Simulation summary

orthorhombic CdSnHg2Se4 (Pmmm), under biaxial strain of -1.5% in the (001) plane by PBEsol => unit-cell parameter a 4.003 Å, unit-cell edge length b 5.636 Å, c 8.203 Å, density 8.508 g/cc, ⟨dNN⟩ 2.818 Å, shortest Se–neighbor distance in the first coordination shell 2.818 Å
Ni4SiGe3 (Pmn21), -1.5% uniaxial strain along [001] by r2SCAN => maximum distance from Si to its first-shell neighbors 2.400 Å, average strain perpendicular to the loading direction 0.463 %
trigonal Ag2CuSn (P3m1) by PBEsol => ⟨vF⟩ 9.444 10⁵ m/s
cubic CsCl (F-43m) by GW (G0W0 from PBE) => calculated band gap 7.24 eV; vs experimental value: CsCl (CsCl type, Pm-3m): band gap = 8.3 eV (mostly low-temperature values)
Li2TaNbO6 (R-3) by PET-OMat-S (machine-learned potential) => bulk modulus B0 139 GPa
orthorhombic Nb2WRuO8 (Cmm2) by PBE => unit-cell parameter a 6.898 Å, unit-cell edge length b 6.951 Å, c 5.751 Å, density 7.212 g/cc, ⟨dNN⟩ 1.997 Å
orthorhombic HfO2 (Pca2_1) by HSE06@PBE => calculated lowest direct bandgap 6.581 eV; vs experimental value: HfO2 (phase not stated): smallest direct gap = 5.9 eV
cubic WMn2Sn (Fm-3m), under biaxial strain of +2.4% in the (001) plane by PET-MAD-S 1.6 (machine-learned potential) => average volume per atom 14.2 Å3/atom; vs experimental value: unstrained WMn2Sn (Fm-3m): volume = 15.75 Å³/atom (diffraction)